First-principles data

Rb4H4TeSSe2 (space group Cm) was studied in optB88-vdW, where its calculated band gap equals 2.47 eV.
Sr3Sc2O6 (space group I4/mmm) ((001) in-plane biaxial strain of +1.2%) was studied in vdW-DF3-opt1, where its ΔE vs. the undeformed cell equals 2.949 meV per atom and its average in-plane stress (σxx + σyy)/2 (tensile > 0) equals 2.793 GPa.
Rb2Au2Se3S (space group Amm2) was studied in GGA-PBEsol, where its K0 equals 23 GPa.
When LiInTe2 (tetragonal, I-42d) is measured, the band gap is 1.5 eV (direct). LiInTe2 (space group P-3m1) was studied in DSH, where its calculated min. direct gap equals 1.599 eV.
Within r2SCAN+D3(BJ), MoW2N6 (space group C222) (pressure: 1.5 GPa) is found to have a frequency of the lowest Γ-point optical mode (negative values denote imaginary frequencies) of -58.51 cm^-1.
ordered GaP0.75As0.25 (space group P-43m) was studied in GGA-PBEsol, where its volume equals 20.7 Å3/atom.
Experimentally, PbO2 (P42/mnm) has a volume of 13.88 Å³/atom (diffraction). PbO2 (space group Pnma) was studied in r²SCAN, where its volume equals 13.3 Å3/atom.
YInSe3 (space group P3m1) was studied in mBEEF (remark: doubtful: it includes the strain energy of another functional's geometry), where its formation energy per atom equals -1.32 eV/atom.
Within GGA-PBEsol, Mg2AgInSe4 (space group I-42m) (at 2 GPa) (remark: doubtful) is found to have a mean high-frequency relative permittivity of 6.670 and a n∞ (orientational average) of 2.583.
Within BEEF-vdW, As4Se3 (space group R-3m) (-0.75% uniaxial strain along [1-100]) is found to have a volume of 24.7 Å3/atom.
ZrAuCu (space group P-6m2) was studied in r²SCAN, where its volume equals 16.9 Å3/atom.
Within r²SCAN, Ta2Pb (space group I4/mmm) is found to have a lattice parameter a of 3.578 angstrom, a lattice parameter c of 9.264 angstrom, a crystal density of 15.94 g/cm³ and a mean nearest-neighbor separation of 2.911 angstrom.
Ti3Mo (space group Cmcm) was studied in PET-OMAD-S (machine-learned potential) (remark: without LO-TO splitting), where its highest optical phonon frequency at Γ equals 253 cm^-1.
Ta3Mo5 (space group P4/mmm) was studied in GGA-PBEsol, where its intrinsic resistivity at 300 K equals 4.7 μΩ-cm.
ZnHg3TeSe3 (space group Cm) was studied in GGA-PBEsol, where its K0 equals 51 GPa.
Na2TlPBr6 (space group R-3) was studied in r²SCAN, where its frequency of the lowest Γ-point optical mode (negative values denote imaginary frequencies) equals 16.32 cm^-1, its mean high-frequency relative permittivity equals 4.104 and its n∞ (orientational average) equals 2.026.
Within WC, AlIn5P6 (space group P-31m) (remark: doubtful: it includes the strain energy of another functional's geometry) is found to have a mixing energy relative to AlP and InP in the P63/mmc structure of 28.70 meV per atom.
ordered Mg0.75Hg0.25Te (space group P-43m) was studied in WC, where its volume equals 34.1 Å3/atom.
Within r²SCAN, Lu2Zn2Al4SiGe (space group Amm2) is found to have a formation energy per atom of -0.31 eV/atom.
PdCuPO (space group P4/nmm) was studied in r²SCAN, where its volume equals 15.4 Å3/atom.
BaSb (space group P-62m) was studied in HSE, where its calculated min. direct gap equals 1.184 eV.
Within TASK, Ag3BiSe4 (space group C2/m) is found to have a mean density of states in a window of roughly ±0.2 eV centred on EF of 0.360 states/eV per atom.
Within r2SCAN+rVV10, GeSe (space group Cmcm) is found to have a frequency of the lowest Γ-point optical mode (negative values denote imaginary frequencies) of 18.39 cm^-1.
Within HSE, Ca2La4Pd3Pt3 (space group I4/mmm) is found to have a formation energy per atom of -0.99 eV/atom.